Computed values

Ba₂YB₂O₆Cl (space group P2₁/m, no. 11), neutral vacant B site (site 1 of 2), supercell of 48 atoms by RS-DDH -> calculated gap between filled and empty levels 3.185 eV, net spin moment of the cell 1 μB, largest spin moment on one atom 0.344 μB
DyAgSb₂ (space group P4/nmm, no. 129) by HSE06 -> net moment 1.24 μB per atom [measured: saturation moment per atom 2.525 μB (in a saturating field, in the basal plane, 2 K, magnetisation)]
Ba₄CaZn (space group P4/mmm, no. 123) by PBEsol -> energy of formation -0.03 eV per atom
Cd₈S₃Se₅ (space group P3m1, no. 156), Sb atom occupying a Se lattice site (site 2 of 5), substituted fraction x = 1/15 by HSE06 (remark: doubtful: the k-mesh, or the interpolation on it, may be too coarse) -> net spin moment of the cell 0.000 μB, largest spin moment on one atom 0.000 μB
CdSnPSb (space group Cc, no. 9) by PET-OMAD-S (machine-learned potential) -> bulk modulus 51 GPa
In₂AlP₃ (space group C222₁, no. 20) by r2SCAN -> calculated widest gap near the Fermi level 1.869 eV, calculated gap between filled and empty levels 1.869 eV
Ta₂Mn₃Ge (space group P6₃/mmc, no. 194), neutral vacant Ta site, supercell of 36 atoms by PBEsol+DMFT -> largest lasting moment of a d shell in the paramagnet 1.225 μB, largest instantaneous moment of a d shell 2.330 μB
Ga₄Al₄N₅As₃ (space group Cm, no. 8), neutral vacant Al site (next to 2 N), 32-site supercell, all Δμ = 0 relative to the elemental phases by PET-OMAD-S (machine-learned potential) -> defect formation energy 2.34 eV
CaAu2AgAl2 (space group P-3m1), (11-20) surface, 8.9 Å film by TM -> density of states within about 0.2 eV of the Fermi level 0.432 states/eV per atom
Mn2Co2SiGe (space group P-6m2), (11-20) surface, 4.0 Å film by PBEsol -> surface energy 2.10 J/m²
PdNiSn₂ (space group P3̄m1, no. 164), (101̄0) face, 3.5 Å thick by HSE06 -> work function 4.39 eV
Mg₂PdSn₂ (space group I4₁/amd, no. 141), (0 0 1) face, 14.7 Å thick by N12 -> surface energy 0.82 J/m²
TaNbW₂S₈ (space group P3m1, no. 156), neutral vacant W site (site 2 of 2), 36-site supercell, all Δμ = 0 relative to the elemental phases by rev-vdW-DF2 (remark: doubtful: it includes the strain energy of another functional's geometry) -> defect formation energy 5.59 eV
Gd₃Ag₃SiGe₂ (space group P6̄, no. 174) by r2SCAN -> energy of mixing from GdAgSi and GdAgGe in the P-62m structure 0.190 meV/atom, Poisson's ratio (Hill average) 0.251, longitudinal speed of sound in a polycrystal 4.309 km/s, transverse speed of sound in a polycrystal 2.485 km/s, elastic Debye temperature 298.2 K
Ga2AlAs3 (space group C2221), Zn substituting for Ga (site 1 of 2), 1 in 8 by vdW-DF2 (remark: doubtful: it includes the strain energy of another functional's geometry) -> substitution energy 0.57 eV
YSc₂N (space group R3̄m, no. 166), (112̄0) face, 9.7 Å thick by HSE06 -> calculated band gap 0.00 eV
Rh₅Sn (space group Cmmm, no. 65), neutral vacant Sn site, supercell of 36 atoms by r2SCAN -> density of states within about 0.4 eV of the Fermi level 1.216 states/eV per atom
Mg₅Rh₄Pd (space group P4/mmm, no. 123), (1 1 0) face, 8.8 Å thick by MS1 (remark: doubtful: it includes the strain energy of another functional's geometry) -> surface energy 1.64 J/m²
Ag2Cd4InGaSe8 (space group Amm2) by AM05 -> mean electron mass 0.05 electron masses
HfTa₅Mo₄ (space group P4/mmm, no. 123), (1 1 0) face, 9.1 Å thick by HSE12 (remark: doubtful: it includes the strain energy of another functional's geometry) -> surface energy 2.65 J/m²
Ba4Ta2O9 (space group P63/m), Rb substituting for Ba (site 3 of 3), 1 in 8 by SevenNet-l3i5 (machine-learned potential) -> substitution energy 3.12 eV
Zr2S3 (space group P-31c), neutral Zr vacancy (site 3 of 3), 40-atom cell by MS0 -> density of states within about 0.4 eV of the Fermi level 0.364 states/eV per atom
HgZnS₂ (space group Pmc2₁, no. 26), (0 1 0) face, 20.7 Å thick by PBEsol+U -> ionization potential 5.72 eV
La₃RhAl₃Ge₂ (space group P31m, no. 157), neutral Ge-on-Al antisite, supercell of 27 atoms by r2SCAN -> density of states within about 0.4 eV of the Fermi level 0.413 states/eV per atom